Calculated properties

compound, space group, case, method, remark, average volume per atom [A^3/atom], observed
AlBNP, "P-6m2, No. 187", -, rVV10, -, 16.2, -
TiPdSi2, Pmc21, -1.2% uniaxial strain along [001], SevenNet-l3i5 (machine-learned potential), doubtful: it relaxed to a cell whose proportions differ from the given one's by over 8%, 14.9, -
NaCrRhO4, Imma, -, PBE+U, -, 12.0, -
LuVO3, Pm-3m, -, PBEsol+U, -, 10.5, -
MnCoS2, "R-3m, No. 166", -, CHGNet 0.3.0 (machine-learned potential), -, 14.1, -
Pd3Ag3Sn2, "P4mm, No. 99", at 10 GPa, PET-OMAD-S (machine-learned potential), -, 15.9, -
Ti4NbN5, "I4/m, No. 87", -, DFT-PBE, -, 9.8, -
TiPdZn2, "Fm-3m, No. 225", [110] axis strained uniaxially by +1.6%, PET-MAD-S 1.6 (machine-learned potential), -, 14.4, -
aluminium thiophosphate (AlPS4), "P-42c, No. 112", -, PBE+D3(BJ), -, 23.3, AlPS4 (P222): volume = 23.99 Å³/atom (diffraction)
TaWAs2Cl2, "P-6m2, No. 187", at 6 GPa, PBE+D3(BJ), -, 17.0, -
Ge7C, "P3m1, No. 156", -, PET-OMAD-S (machine-learned potential), -, 19.9, -
BaSrOSe, "P4/mmm, No. 123", -, DFT-PBE, -, 27.7, -
Pb4SSe3, "R-3m, No. 166", [11-20] axis strained uniaxially by -1%, SevenNet-0 (machine-learned potential), -, 29.3, -
HfTi6C2N5, "R3m, No. 160", -, DFT-PBEsol, -, 9.8, -
hexagonal close-packed molybdenum, -, -, DFT-PBE, -, 16.1, Mo (Im-3m): volume = 15.58 Å³/atom (diffraction)
GaBN2, "Pmm2, No. 25", -, r2SCAN+rVV10, -, 11.1, -
IrPtNi2Si4, "Pm, No. 6", (100) in-plane biaxial strain of +1.2%, DFT-PBEsol, -, 13.5, -
Ag2CdHgAs2S6, "P1, No. 1", -, DFT-r2SCAN, -, 22.6, -
zinc-blende gallium monoarsenide, "F-43m, No. 216", -, LAK, -, 23.9, volume = 22.59 Å³/atom (diffraction)
Ga2Al2GeO8, "C2/m, No. 12", at 1.5 GPa, PET-OMAD-S (machine-learned potential), -, 10.2, -
TiWGe, "P-62m, No. 189", at 12 GPa, DFT-PBEsol, -, 14.6, -
Cs2Ag2Br3Cl3, Fmm2, -, PET-OMAD-S (machine-learned potential), -, 29.1, -
Ba6SiGeO10, I-42m, -, DFT-PBEsol, -, 16.8, -
MnCoNi2, "Pmmm, No. 47", -, DFT-PBEsol, -, 10.7, -